HSE run on Ag26W7O34 [C2] finished: formation energy = -0.92 eV per atom
r²SCAN run on In7Ge3 [P2/m] finished: volume = 25.8 Å³ per atom
r²SCAN run on Nb7Ge [C2/m] finished: net magnetic moment = 0.00 μB per atom
r²SCAN run on Nb3As [P4_2/n] finished: volume = 17.4 Å³ per atom [observed: volume = 17.22 Å³/atom (diffraction)]
r2SCAN+U+rVV10 run on Cu3Si4O10(OH)2·H2O [P1] finished: bulk modulus = 76 GPa
r2SCAN+rVV10 run on Cu2O(O2)(SeO3) [P-1] finished: formation energy = -0.57 eV per atom
derived from a Pourbaix diagram (r2SCAN, with tabulated energies of ions and oxides) run on Fe24AsSe3S20 [Cmm2] finished: largest driving force per Fe atom to decompose in water at pH 0 from −0.2 to 0.2 V = 0.90 eV
r2SCAN+U+rVV10 run on lithium hexafluorostannate (Li2SnF6) [P4_2/mnm] finished: bulk modulus = 59 GPa
r²SCAN run on Ga5C [I-4m2] finished: volume = 16.3 Å³ per atom
r2SCAN+rVV10 run on Mg5CrAs4 [P3m1] finished: formation energy = -0.64 eV per atom
HSE run on Pb3TiO5 [P2_1] finished: theoretical least direct gap = 3.79 eV
r²SCAN run on BiCo2O6 [P-31m] finished: volume = 10.5 Å³ per atom
r²SCAN run on YNb2Al4 [I4/mmm], (103) facet finished: work function = 3.71 eV
r2SCAN+rVV10 run on metaboric acid (HBO2) [P2_12_12_1] finished: shear modulus = 84 GPa, Young's modulus = 186 GPa
r2SCAN+rVV10 run on TaCo3CuAs4 [R3m] finished: density = 9.09 g/cm³, energy above competing phases = 172 meV/atom, cohesive energy = 4.55 eV/atom, states at Fermi level = 0.17 per eV per atom
r²SCAN run on CaHg2Cl6 [P-31m] finished: formation energy = -1.40 eV per atom